monoclinic C2N2PbS2 (C2/c) / r²SCAN+rVV10 / shear modulus μ 16 GPa / modulus of elasticity 42 GPa
L12 Pt3Zn / PBE / shear modulus μ 66.8 GPa / modulus of elasticity 181 GPa
BaRh2Sb2 (I4/mmm) / r2SCAN / shear modulus μ 25 GPa / modulus of elasticity 67 GPa
tetragonal CeCo2Ge2 (I4/mmm) / PBE / shear modulus μ 53 GPa / modulus of elasticity 138 GPa
CrMoF6 (Fm-3m) / r2SCAN / shear modulus μ 45 GPa / modulus of elasticity 120 GPa
orthorhombic Al2CaSe4 (Cccm) / r2SCAN / shear modulus μ 21 GPa / modulus of elasticity 53 GPa
SeZn / r2SCAN / shear modulus μ 30 GPa / modulus of elasticity 78 GPa; vs measured: shear modulus 29 GPa (polycrystal, 298 K), Young's modulus 75.4 GPa (polycrystal, ultrasonic pulse-echo overlap)
orthorhombic BaFS (Cmce) / r2SCAN / shear modulus μ 20 GPa / modulus of elasticity 53 GPa
monoclinic AlMoO4 (C2/m) / r²SCAN+U / shear modulus μ 146 GPa / modulus of elasticity 369 GPa
rhombohedral LaMoN3 (R3c) / r2SCAN / shear modulus μ 49 GPa / modulus of elasticity 132 GPa
Na2BrCl (R-3m) / PBE / shear modulus μ 12.6 GPa / modulus of elasticity 32 GPa
orthorhombic EuGaPtSn (Cmc21) / r2SCAN / shear modulus μ 34 GPa / modulus of elasticity 87 GPa